DFT results

FePd2Pt (Pmmm), [010] axis strained uniaxially by -0.8%
functional: SevenNet-l3i5 (machine-learned potential)
volume: 14.6 Å³/atom

TaSi4C3Ge2 (P3m1), 2 GPa
functional: rVV10
change in volume: -2.044 %

willemite-II silicon nitride (I-43d), [001] axis strained uniaxially by +3%
functional: GFN1-xTB (tight binding)
volume: 10.5 Å³/atom
measured: unstrained Si3N4 (P63/m): volume = 10.40 Å³/atom (295 K, diffraction)

YSe2VO8 (Aem2)
functional: PBE+U
magnetic moment: 0.00 μB/atom